rhombohedral Au3TiZn3 (0001) surface in R-3, 12.0 Å thick film
functional: PBEsol+DMFT
largest screened d-shell local moment in the paramagnetic phase: 0.807 μ_B
largest instantaneous d-shell moment m_inst: 1.842 μ_B
effective mass enhancement: 1.471

tetragonal InMg2Rh3 in P4/mmm
functional: r²SCAN
V/N: 15.3 Å³ per atom

trigonal ordered HfS1.6Se0.4 in P3m1
functional: M08-HX
calculated maximum bandgap in the neighbourhood of the Fermi energy: 3.802 eV
calculated electronic gap between occupied and empty levels: 3.802 eV
measured: HfS1.6Se0.4 (alloy, P-3m1): band gap 1.73 eV (300 K, optical absorption edge)

orthorhombic In3Pd in Cmcm
functional: N12
remark: doubtful: it relaxed to a cell whose proportions differ from the given one's by over 8%
E_form: -0.31 eV atom⁻¹

Ti2AlSn in P4/mmm, neutral C interstitial, 32-atom cell
functional: r²SCAN
average DOS within approximately ±0.4 eV of the Fermi level: 0.662 states/eV per atom

rhombohedral MgO4Ti2 in R3m, N_O (site 4 of 4), 1 out of 16
functional: GGA-PBEsol
average DOS within approximately ±0.4 eV of the Fermi level: 0.444 states/eV per atom

tetragonal AuLi2Sn2 (001) surface in I41/amd, 9.8 Å thick film
functional: HSE
work function φ: 3.98 eV

hexagonal Ca2IrMg3 (10-10) surface in P63/mmc, 5.1 Å thick film
functional: r2SCAN+D3(BJ)
work function φ: 2.78 eV